Calculated properties

At the r²SCAN level, hcp hafnium metal [#194] (shear strain of +4.5% between the [0001] and [11-20] directions) shows a DOS within ~0.2 eV of E_F of 0.697 states/eV per atom, an average Fermi velocity of 4.379 10⁵ m/s, a Drude plasma energy ħω_p averaged over directions of 4.240 eV, a ⟨ρλ⟩ (orientational average) of 13.92 10⁻¹⁶ Ω m², a ΔE vs. the undeformed cell of 8.939 meV atom⁻¹ and a shear stress τ of 2.750 GPa.

At the r²SCAN level, trinickel carbide [#182] shows a DOS within ~0.2 eV of E_F of 0.612 states/eV per atom.

According to GGA-PBEsol, Sc2BGe2 [#139] has a DOS within ~0.2 eV of E_F of 0.568 states/eV per atom.

According to LDA, NiAs-type IrSn [P63/mmc] has a DOS within ~0.2 eV of E_F of 0.393 states/eV per atom and an average Fermi velocity of 7.921 10⁵ m/s.

According to LDA, HfGeN2 [#187] (remark: doubtful) has a DOS within ~0.2 eV of E_F of 0.246 states/eV per atom and an average Fermi velocity of 2.380 10⁵ m/s.

According to r²SCAN, ordered W0.5Mo0.5Si2 [#65] has a DOS within ~0.2 eV of E_F of 0.068 states/eV per atom, an arithmetic mean of the Voigt and Reuss shear moduli of 202.7 GPa, an E_VRH of 468.3 GPa, a Drude plasma energy ħω_p averaged over directions of 2.511 eV, a ⟨ρλ⟩ (orientational average) of 55.11 10⁻¹⁶ Ω m² and an isotropic Poisson ratio (VRH) of 0.155.

According to GGA-PBEsol, rock salt boron monophosphide has a DOS within ~0.2 eV of E_F of 0.375 states/eV per atom, an average Fermi velocity of 10.92 10⁵ m/s and a total energy per atom referenced to the zinc-blende (B3) structure of 983.0 meV atom⁻¹.

According to GGA-PBEsol, Heusler YPd2Sn has a DOS within ~0.2 eV of E_F of 0.508 states/eV per atom and an average Fermi velocity of 5.066 10⁵ m/s.

According to r²SCAN, TiTaC [#160] has a DOS within ~0.2 eV of E_F of 0.644 states/eV per atom, an average Fermi velocity of 3.796 10⁵ m/s, a Drude plasma energy ħω_p averaged over directions of 4.649 eV, a free-carrier plasma energy in the ab plane of 4.325 eV, a Drude plasma energy ħω_p along the c axis of 5.236 eV and a ⟨ρλ⟩ (orientational average) of 10.01 10⁻¹⁶ Ω m².

At the GGA-PBEsol level, Ag2In [#166] (remark: doubtful) shows a DOS within ~0.2 eV of E_F of 0.311 states/eV per atom.

At the r²SCAN level, TaIrCo2 [P4/mmm] shows a DOS within ~0.2 eV of E_F of 0.605 states/eV per atom, an average Fermi velocity of 3.552 10⁵ m/s, a Drude plasma energy ħω_p averaged over directions of 4.452 eV, a free-carrier plasma energy in the ab plane of 4.290 eV, a Drude plasma energy ħω_p along the c axis of 4.761 eV and a ⟨ρλ⟩ (orientational average) of 11.72 10⁻¹⁶ Ω m².

At the GGA-PBEsol level, AgAuSn [#160] (fixed AgInSn cell) shows a DOS within ~0.2 eV of E_F of 0.332 states/eV per atom and an average Fermi velocity of 8.574 10⁵ m/s.

At the optB88-vdW level, hcp scandium [#194] shows a DOS within ~0.2 eV of E_F of 1.967 states/eV per atom and an average Fermi velocity of 2.352 10⁵ m/s.

At the r²SCAN level, B11 TiAg [P4/nmm] (-1.5% biaxial strain in the (001) plane) shows a DOS within ~0.2 eV of E_F of 0.480 states/eV per atom, a Drude plasma energy ħω_p averaged over directions of 4.519 eV, a free-carrier plasma energy in the ab plane of 4.880 eV, a Drude plasma energy ħω_p along the c axis of 3.693 eV, a ⟨ρλ⟩ (orientational average) of 16.56 10⁻¹⁶ Ω m² and an in-plane ρλ product of 16.24 10⁻¹⁶ Ω m².

As measured, TaHfC2 (alloy, Fm-3m) has a Young's modulus of 523.8 GPa. At the GGA-PBEsol level, TaHfC2 [#164] shows a DOS within ~0.2 eV of E_F of 0.288 states/eV per atom, an average Fermi velocity of 6.095 10⁵ m/s, an arithmetic mean of the Voigt and Reuss shear moduli of 167.7 GPa, an E_VRH of 416.5 GPa, a C11 of 502.3 GPa and a C12 of 132.2 GPa.

According to BLYP, rock salt zirconium monocarbide (+0.75% (001) biaxial strain) has a DOS within ~0.2 eV of E_F of 0.152 states/eV per atom, an average Fermi velocity of 5.493 10⁵ m/s, a Drude plasma energy ħω_p averaged over directions of 2.972 eV, a free-carrier plasma energy in the ab plane of 2.974 eV, a ⟨ρλ⟩ (orientational average) of 35.04 10⁻¹⁶ Ω m² and an in-plane ρλ product of 34.66 10⁻¹⁶ Ω m².